First-principles data

| compound | space group | system | method | remark | result | experiment |
|---|---|---|---|---|---|---|
| monoclinic GeSi5N8 | Pm | +1.2% uniaxial strain along [001] | DFT-PBEsol | - | longest N–neighbour distance in the first coordination sphere 1.834 Å; average lateral strain -0.345 % | - |
| indium gallium selenide InGaSe2 | - | free-standing 2D crystal, +2% biaxial strain in its plane | PBE+D3(BJ) | - | computed direct band gap 1.525 eV | - |
| cubic lithium bismuth oxide Li5BiO | F-43m | at 2 GPa | r2SCAN+D4 | - | directionally averaged hole effective mass (harmonic mean) 0.204 m_e | - |
| trigonal HfGeS3Se | P3m1 | - | PET-MAD-S 1.6+D3(BJ) (machine-learned potential) | - | bulk modulus B0 36 GPa | - |
| Al2TeO6 | P42/mnm | - | DFT-PBE | - | directionally averaged hole effective mass (harmonic mean) 1.306 m_e | - |
| rhombohedral rubidium lanthanum sulfide RbLaS2 | R-3m | +2% biaxial strain in the (0001) plane | DFT-PBE | without LO-TO splitting | maximum zone-center phonon frequency (no LO-TO splitting) 225 cm^-1 | - |
| orthorhombic potassium scandium hafnium oxide KScHf2O6 | Amm2 | at 2.5 GPa | PET-MAD-S 1.6 (machine-learned potential) | - | average volume per atom 13.5 A^3/atom | - |
| tetragonal Ga2Al2PAs3 | P-4m2 | +0.5% biaxial strain in the (001) plane | DFT-r2SCAN | doubtful | electron effective mass 0.21 m_e | - |
| tetragonal lanthanum palladium phosphide LaPd2P2 | I4/mmm | on the lattice of LaNi2P2 | DFT-PBE | - | mean nearest-neighbor separation 2.429 Å; ⟨d⟩ from the Pd site to its 4 NNs 2.411 Å | - |
| hexagonal hafnium vanadium nitride HfVN2 | P-6m2 | -1.2% biaxial strain in the (0001) plane | DFT-PBEsol | without LO-TO splitting | maximum zone-center phonon frequency (no LO-TO splitting) 685 cm^-1 | - |
| HfSnSe2S2 | - | free-standing 2D crystal | DFT-PBEsol | doubtful | electron work function 6.05 eV | - |
| Ge4SSe3 | P4/mmm | - | PET-MAD-S 1.6 (machine-learned potential) | without LO-TO splitting | maximum zone-center phonon frequency (no LO-TO splitting) 192 cm^-1 | - |
| cubic yttrium zirconium oxide Y2Zr2O7 | Fd-3m | -1.6% biaxial strain in the (001) plane | PET-OMat-S+D3(BJ) (machine-learned potential) | - | average volume per atom 12.8 A^3/atom | - |
| rhombohedral lead manganese iodide PbMnI4 | R-3m | +0.5% biaxial strain in the (0001) plane | PBE+D3(BJ) | - | maximum spin magnetic moment on a single atom 4.477 μ_B; E_strained − E_unstrained 0.234 meV atom⁻¹; half-trace of the in-plane stress tensor (compression negative) 0.203 GPa | - |
| tetragonal GaAl2SbAs2 | I-4m2 | - | DFT-PBE | doubtful | average ε∞ 12.87; isotropically averaged refractive index n(λ → ∞) 3.587 | - |
| orthorhombic Co-Cu-Sn compound Co3Cu3Sn2 | Pmm2 | -2.25% uniaxial strain along [010] | MACE-MPA-0 (machine-learned potential) | - | E_strained − E_unstrained 2.790 meV atom⁻¹; σ_uniaxial (tensile > 0) -3.046 GPa | - |
| hexagonal Fe-Mo compound Fe2Mo | P63/mmc | +3% biaxial strain in the (10-10) plane | PET-OMat-S (machine-learned potential) | - | E_strained − E_unstrained 22.17 meV atom⁻¹; half-trace of the in-plane stress tensor (compression negative) 9.733 GPa | - |
| monoclinic Sn2CdSeTe2 | P21/m | - | PET-OMat-S (machine-learned potential) | - | bulk modulus B0 35 GPa | - |
| M'-LuTaO4 | - | - | SevenNet-l3i5 (machine-learned potential) | - | average volume per atom 12.6 A^3/atom | volume 11.92 Å³/atom (diffraction) |
| tetragonal CSi9 | I-4 | - | DFT-PBEsol | - | computed direct band gap 1.065 eV | - |
| trigonal In3As2Sb | P3m1 | - | PET-OMat-S (machine-learned potential) | - | average volume per atom 31.9 A^3/atom | - |
| trigonal Ga2AlBAs4 | P3m1 | -4.5% uniaxial strain along [1-100] | DFT-PBEsol | - | average volume per atom 19.9 A^3/atom | - |
| Mo4SSeTe6 | P3m1 | - | rev-vdW-DF2 | - | lattice parameter a 3.457 Å; length of lattice vector c 27.44 Å; mass density 7.369 g/cc; mean nearest-neighbor separation 2.652 Å; d_min(Se–first shell) 2.566 Å; longest Se–neighbour distance in the first coordination sphere 2.566 Å | - |
| L12 FePt3 | - | - | DFT-PBEsol | not the ground state | density of states within about 0.2 eV of the Fermi energy 1.196 states/eV per atom; mean magnitude of the group velocity on the Fermi surface 2.892 10⁵ m/s; spin polarization near EF -44.11 %; maximum spin magnetic moment on a single atom 3.143 μ_B | ordered moment 3.3 μB (for Fe, neutron diffraction) |